We ran LAK on In₅Al₂PAs₆ in Imm2 and found that its average electron effective mass is 0.09 m_e. In the lab, HgI (I4/mmm) shows a volume of 35.39 Å³/atom (diffraction). When moschelite (mercury(I) iodide) is calculated with DFT-LDA (remark: doubtful: it relaxed to a cell whose proportions differ from the given one's by over 8%), the volume per atom is 30.6 A^3/atom. We ran GGA-PBE on HfTi₂VO₈ in P2 and found that its lattice parameter a is 5.422 angstrom, its b-axis lattice constant is 5.451 angstrom, its length of lattice vector c is 5.621 angstrom, its density is 5.146 g cm⁻³, its average nearest-neighbor distance ⟨d_NN⟩ is 1.913 angstrom and its cell angle beta (conventional cell) is 118.3 deg. We ran PBE+U on K₃GdF₆ in P2₁/c and found that its volume per atom is 19.9 A^3/atom. Experiment gives unstrained Ni (Fm-3m) a volume of 10.94 Å³/atom (diffraction). When hcp nickel in P6₃/mmc (-1.6% axial strain in the [11̄00] direction) is calculated with MACE-MPA-0 (machine-learned potential), the volume per atom is 10.8 A^3/atom. When In8TeS3Se4 in P3m1 (-2% uniaxial strain along [1-100]) is calculated with r²SCAN+D3(BJ), the volume per atom is 28.9 A^3/atom. We ran SCAN on VMoC₂ in R3̄m and found that its electronic DOS in a window of about ±0.2 eV centered on the Fermi energy is 0.536 states/eV per atom and its average v_F is 5.369 10⁵ m/s. When Cu₂InAlO₄ in P3̄m1 (at the lattice parameters of Cu₂GaAlO₄) is calculated with HSE, the calculated smallest valence-to-conduction band gap at the same k-point is 3.495 eV. When ordered AgIn₀.₅Al₁.₅ in Fmm2 is calculated with MACE-MPA-0 (machine-learned potential), the heat of formation is 0.06 eV atom⁻¹. We ran GFN1-xTB (tight binding) on ordered Si₀.₅Ge₀.₅ in R3̄m (+1% (101̄0) biaxial strain) and found that its lowest optical phonon frequency at Γ (imaginary shown as negative) is 71.70 cm^-1. When BaSrTi2O6 in Cm (+3% biaxial strain in the (001) plane) is calculated with GGA-PBE, the average electron effective mass is 0.90 m_e. When Be₂RuPt in P4/mmm (at a pressure of 8 GPa) is calculated with CHGNet 0.3.0 (machine-learned potential) (remark: without LO-TO splitting), the highest optical phonon frequency at Γ is 409 cm^-1. When CuNbO3 in R-3c is calculated with SevenNet-0 (machine-learned potential), the bulk modulus B_0 is 202 GPa. When La3YFe4O12 in Im-3m (on the lattice of La3YAl4O12) is calculated with GGA-PBEsol, the calculated VBM–CBM gap is 0.00 eV. When In₂NP in P6̄m2 is calculated with PBE+D3(BJ), the density is 5.403 g cm⁻³, the average nearest-neighbor distance ⟨d_NN⟩ is 2.330 angstrom, the lattice parameter a is 4.035 angstrom, the length of lattice vector c is 5.986 angstrom and the average nearest-neighbor distance at the 3-coordinate In site is 2.330 angstrom. When NbMoSe₄ in Pmma (at a pressure of 2 GPa) is calculated with rVV10, the volume per atom is 21.2 A^3/atom. We ran PET-OMat-S (machine-learned potential) on CdBe₄Se₅ in I4̄m2 and found that its volume per atom is 19.5 A^3/atom. We ran GGA-PBEsol on Mg₂Ge₂N₃Cl₃ in R3 and found that its average electron effective mass is 0.38 m_e. When ordered Na₀.₇₅Li₀.₂₅I in P4̄3m is calculated with GGA-PBEsol, the calculated smallest valence-to-conduction band gap at the same k-point is 3.791 eV. When Ga₆P₂As₃Sb in Cm (+6.75% shear, axes [100] and [010]) is calculated with SevenNet-l3i5 (machine-learned potential), the strain energy is 8.847 meV/atom and the shear stress is 1.798 GPa. When TiSnO4 in Pnc2 (-2.4% uniaxial strain along [010]) is calculated with GGA-PBEsol, the direction-averaged hole mass m_h (harmonic mean) is 1.575 m_e, the strain energy is 2.981 meV/atom and the axial stress under uniaxial loading (tensile positive) is -3.398 GPa. When WReSe3Te in Imm2 is calculated with PBE+D3(BJ), the density is 9.630 g cm⁻³, the average nearest-neighbor distance ⟨d_NN⟩ is 2.556 angstrom, the lattice parameter a is 3.385 angstrom, the b-axis lattice constant is 25.61 angstrom, the length of lattice vector c is 5.843 angstrom and the average nearest-neighbor distance at the 6-coordinate Re site is 2.517 angstrom. When Sr₂PtSO₆ in I4/m is calculated with GGA-PBE, the average electron effective mass is 1.21 m_e. We ran r²SCAN on Zr₃PtS₈ in R3̄m (-3% (112̄0) biaxial strain) (remark: doubtful) and found that its average electron effective mass is 0.44 m_e.